First-principles data

compound	space group	case	theory	remark	result	observed
tetragonal TaNb2Mo5	I4/mmm	-	hybrid DFT (HSE06)	-	DOS within ~0.4 eV of EF 0.465 states/eV per atom	-
hexagonal Ti5Ge3	P6_3/mcm	point defect Au_{Ti} (15-fold site), site fraction 1/20	vdW-DF3-opt1	doubtful: it includes the strain energy of another functional's geometry	substitution energy 1.30 eV	-
tetragonal Ta4FeCu	P4/mcc	point defect Cr_{Fe}, site fraction 1/4	MS-B86bl	-	DOS within ~0.4 eV of EF 0.947 states/eV per atom; spin polarization around the Fermi energy 4.93 %; total magnetic moment per cell 3.836 μ_B; largest local spin magnetic moment μ_spin 1.075 μ_B	-
(100) orthorhombic ordered InP0.5Sb0.5 surface	Ima2	10.9 Å thick film	HISS+SOC	-	valence band maximum below the vacuum level 5.25 eV	-
ZrGeO4	I41/a	(101) surface, 13.3 Å film	DFT-PBEsol	-	valence band maximum below the vacuum level 6.13 eV	-
monoclinic LuIn8As9	Cm	middle one of the dopant pairs	hybrid DFT (HSE06)	-	minimum Lu–Lu separation 6.127 Å	-
YAu4Sn	P4/mmm	(101) surface, 13.5 Å film	DFT (LDA)	doubtful: it includes the strain energy of another functional's geometry	surface energy σ 1.40 J m⁻²	-
tetragonal SrLa3LiMg	I4/mmm	-	mBEEF	doubtful: it includes the strain energy of another functional's geometry	formation enthalpy 0.06 eV per atom	-
PtPd4Bi	-	(010)-oriented film, thickness ≈ 8 Å, indices referred to the ordered cell	rMS-RPBEl	-	work function φ 4.51 eV	-
tetragonal BaYCo4P4	P4/mmm	neutral point defect N_{i}, 40-atom simulation cell, with respect to the elemental phases	DFT-PBEsol	-	E_form -0.21 eV	-
monoclinic Sc3In3Ga2N8	P2/m	neutral point defect V_{In} (site 2 of 2), 32-atom simulation cell, with respect to the elemental phases	SevenNet-l3i5 (machine-learned potential)	-	E_form 0.90 eV	-
hexagonal HfPo	P6_3/mmc	neutral point defect V_{Po}, calculated in a cell of 36 atoms	optB88-vdW	-	DOS within ~0.4 eV of EF 0.637 states/eV per atom	-
trigonal Ni6AuAg3In2	P3m1	neutral point defect V_{Ag} (site 2 of 3), calculated in a cell of 36 atoms	DFT (LDA)	-	DOS within ~0.4 eV of EF 1.190 states/eV per atom	-
pyroxene NaMnGe2O6	-	-	r2SCAN+rVV10	-	largest local spin magnetic moment μ_spin 3.444 μ_B	ordered moment 1.92 μB (for Mn, 3 K, neutron powder diffraction)
monoclinic gallium(III) sulfide (Ga2S3)	Cm	(010) facet, 7.3 Å thick film	DFT-PBEsol	-	average nearest-neighbor distance 2.221 Å; separation of the film's two opposite outermost atomic planes 8.131 Å; shortest interatomic distance d_min 2.138 Å	-
PdAsS	P213	(001) surface, 5.9 Å film	WC	-	work function φ 5.13 eV	-
anorpiment (As2S3)	P-1	Sb substituting for As (site 1 of 4), 1 in 16	HSE06+D3(BJ)	-	calculated widest gap in the density of states around EF 2.661 eV; calculated gap between the highest occupied and lowest unoccupied levels 2.661 eV	undoped As2S3 (monoclinic alpha (orpiment), P21/c): band gap 2.7 eV (optical absorption)
monoclinic Ba3Zn2Sn4	C2/m	-	DFT-PBEsol	-	cell volume per atom 31.5 A^3/atom	-
trigonal Nb10Si7	P-31m	point defect Ga_{Si} (6-fold site), site fraction 1/14	DFT (r2SCAN)	-	cell length a 7.682 Å; unit-cell edge length c 5.334 Å; average distance from the dopant site to its 6 nearest neighbors 2.510 Å; volumetric strain based on volume per atom 0.367 %	-
Hf4ZrSe10	C2/m	-	r2SCAN+D3(BJ)	-	mean spacing of neighbouring layers 6.194 Å	-
orthorhombic CdZn4Se4Te	Imm2	-	DFT-PBEsol	-	cell volume per atom 24.5 A^3/atom	-
MnCo2CuN	P2/m	Cr substituting for Cu, 1 in 6	DFT (r2SCAN)	-	substitution energy 1.09 eV	-
Fe2Co2Pd	-	(101)-oriented film, around 11 Å in thickness, indices relative to the ordered structure's axes, outermost Co exchanged for Pt	DFT-PBEsol	-	largest local spin magnetic moment μ_spin 2.979 μ_B	-
TiSiO4	P63mc	-	DFT (LDA)	-	calculated lowest direct band-gap energy E_dir 4.154 eV	-
monoclinic Ti3Co2Ni	C2/c	-	DFT (r2SCAN)	-	average bond length from Co to its 11 closest atoms 2.642 Å; average bond length from Ni to its 11 closest atoms 2.621 Å	-
tetragonal ordered AlAs0.25Sb0.75	I-42m	-	DFT-PBEsol	doubtful	static relative permittivity 13.1	-
Hf4TiSSe9	-	neutral point defect V_{Hf} (site 1 of 4) in a sheet, calculated in a cell of 30 atoms	HLE17	doubtful: the moment doesn't fit the electron count, so bands are partly filled on this k-mesh	calculated widest gap in the density of states around EF 0.384 eV; calculated gap between the highest occupied and lowest unoccupied levels 0.000 eV	-
MnP-type ZrTe	Pnma	(110) surface, 6.7 Å film	PET-MAD-S 1.6 (machine-learned potential)	doubtful: the cells may differ in a second way, such as a distortion that only some of them made, so their differences needn't come from the stated change	surface energy σ 1.07 J m⁻²	-
Co4SnSb12	Im-3	Zn substituting for Co, 1 in 8	PBEsol+DMFT	-	largest long-lived d-shell local moment in the paramagnetic state 0.103 μ_B; largest unscreened (instantaneous) d-shell local moment 1.336 μ_B	-
orthorhombic ordered CdS0.25Se0.75	Amm2	-	DFT (r2SCAN)	-	formation enthalpy -0.76 eV per atom	-
(11-20) trigonal CsYMnBr6 surface	P312	14.0 Å thick film	DFT (r2SCAN)	-	largest local spin magnetic moment μ_spin 4.615 μ_B	-
orthorhombic Cs2SiF2Br2Cl2	Fmmm	-	DFT (r2SCAN)	-	calculated bandgap energy 4.28 eV	-